V<sub>4</sub>W (space group I4/m) was studied in GGA-PBEsol, where its lowest optical phonon at the zone centre (negative if imaginary) equals 174.9 cm⁻¹.

W<sub>5</sub>Cr (space group P4/mmm) (in the V<sub>5</sub>Cr lattice) was studied in r2SCAN meta-GGA, where its lowest optical phonon at the zone centre (negative if imaginary) equals 110.7 cm⁻¹.

NbH (space group Cccm) was studied in r2SCAN meta-GGA, where its resistivity at 300 K equals 9.3 μΩ cm.

Within GGA-PBEsol, Ga<sub>2</sub>Al<sub>2</sub>N<sub>3</sub>P (space group Cmm2) ((001) in-plane biaxial strain of +1.5%) (remark: without LO-TO splitting) is found to have a top optical phonon of 588 cm⁻¹.

Within PBEsol+SOC, CrB-type YSi (space group Cmcm) ((100) in-plane biaxial strain of +3%, no out-of-plane cell relaxation) is found to have a density of states within about 0.2 eV of the Fermi level of 0.588 states/eV per atom and a mean Fermi velocity of 4.083 10⁵ m/s.

Within r2SCAN meta-GGA, Ti<sub>2</sub>Nb<sub>4</sub>CN<sub>5</sub> (space group P3m1) is found to have a volume of 10.6 Å³ per atom.

Ti3Au (space group P4/mmm) was studied in optB88-vdW, where its density of states within about 0.2 eV of the Fermi level equals 1.037 states/eV per atom and its mean Fermi velocity equals 1.988 10⁵ m/s.

TiGa<sub>3</sub>N<sub>4</sub> (space group Pm-3m) was studied in PBEsol+DMFT, where its calculated band gap equals 0.00 eV.

Cu<sub>2</sub>In (space group Cmcm) ((001) in-plane biaxial strain of +0.5%) was studied in GGA-PBEsol (remark: without LO-TO splitting), where its top optical phonon equals 223 cm⁻¹.

Within GGA-PBEsol, Ba<sub>2</sub>MgCd<sub>3</sub>Ge<sub>4</sub> (space group C222) is found to have a lowest optical phonon at the zone centre (negative if imaginary) of 31.56 cm⁻¹.

RbTlPdF3Br (space group Pm) was studied in r2SCAN meta-GGA, where its energy of formation equals -1.83 eV per atom.

Cs<sub>2</sub>PtC<sub>2</sub> (space group P-3m1) was studied in HSE06 hybrid DFT, where its volume equals 29.6 Å³ per atom. Measurements on it find a volume of 28.71 Å³/atom (diffraction).

Li<sub>2</sub>MgZnN<sub>2</sub> (space group R3m) was studied in PET-OMat-S (machine-learned potential), where its elastic constant C44 equals 97.26 GPa, its Poisson's ratio (Hill average) equals 0.199, its longitudinal speed of sound in a polycrystal equals 7.697 km/s, its transverse speed of sound in a polycrystal equals 4.718 km/s and its elastic Debye temperature equals 715.0 K.

Au4Ag2ZnCd (space group I4/mmm) (+1% uniaxial strain along [110]) was studied in LDA (VWN), where its calculated band gap equals 0.00 eV.

Within HSE06 hybrid DFT, InB3P2Sb2 (space group P-4m2) is found to have a calculated band gap of 0.53 eV.

Within r2SCAN meta-GGA, YAu<sub>2</sub>In (space group Fm-3m) (in the ZrAu<sub>2</sub>In lattice) is found to have a resistivity at 300 K of 16.9 μΩ cm.

Within LDA+U, trigonal BaInFeF6 (space group P3m1) is found to have a net moment of 0.56 μB per atom.

Within GGA-PBEsol, W<sub>4</sub>MoC<sub>4</sub> (space group I4/m) (in the Ta<sub>4</sub>MoC<sub>4</sub> lattice) is found to have a lowest optical phonon at the zone centre (negative if imaginary) of 59.89 cm⁻¹.

HfSeH<sub>2</sub> (space group R3m) ((0001) in-plane biaxial strain of -1.5%) was studied in r2SCAN meta-GGA, where its energy relative to the unstrained cell equals 5.246 meV/atom and its mean in-plane stress, positive in tension equals -4.827 GPa.

Within PBEsol+SOC, Cr3N (space group P-6m2) is found to have a net moment of 0.11 μB per atom.

Within vdW-DF3-opt1, Zr<sub>2</sub>Ru (space group I4/mmm) is found to have a volume of 18.6 Å³ per atom.

Cd2SnSiP4 (space group I-4) (on the lattice of Hg2SnSiP4) was studied in HISS, where its calculated band gap equals 2.41 eV.

PtAgGa<sub>6</sub> (space group P-6m2) was studied in GGA-PBEsol, where its energy of formation equals -0.04 eV per atom.

Within GGA-PBEsol, NiAgCu<sub>3</sub>Al<sub>2</sub> (space group Cm) is found to have a density of states within about 0.4 eV of the Fermi level of 0.312 states/eV per atom and a highest zone-centre vibration of the computed cell of 324.8 cm⁻¹.

Within GGA-PBEsol, CsO<sub>4</sub>Br (space group F-43m) (remark: doubtful) is found to have a hole mass (harmonic mean over directions) of 2.865 m_e.

Within PET-OMat-S (machine-learned potential), Ga<sub>4</sub>AlN<sub>2</sub>As<sub>3</sub> (space group R3m) is found to have a bulk modulus of 79 GPa.

Within r2SCAN meta-GGA, Ta<sub>3</sub>W<sub>2</sub>N<sub>5</sub> (space group P-6m2) is found to have a density of states within about 0.2 eV of the Fermi level of 0.347 states/eV per atom.

Al<sub>2</sub>TeSe<sub>4</sub> (space group I4/m) (under uniaxial strain of -1% in the [110] direction) was studied in PBEsol+D3(BJ), where its energy relative to the unstrained cell equals 0.454 meV/atom and its uniaxial stress, positive in tension equals -0.602 GPa.

Within GGA-PBEsol, orthorhombic RuB<sub>2</sub> ((100) in-plane biaxial strain of -1%) is found to have a volume of 8.7 Å³ per atom. In experiments on unstrained RuB2 (Pmmn), the volume is 8.97 Å³/atom (diffraction).

Within SOGGA, Sc<sub>2</sub>HgAl (space group P4/mmm) is found to have a density of states within about 0.4 eV of the Fermi level of 0.730 states/eV per atom.

Mg<sub>2</sub>BeHg<sub>3</sub>Se<sub>3</sub>Te<sub>3</sub> (space group Cm) was studied in r2SCAN meta-GGA, where its volume equals 29.1 Å³ per atom.

Ca<sub>4</sub>H<sub>6</sub>BrCl (space group C2/m) was studied in DD-RSH-CAM, where its calculated smallest direct gap equals 3.548 eV.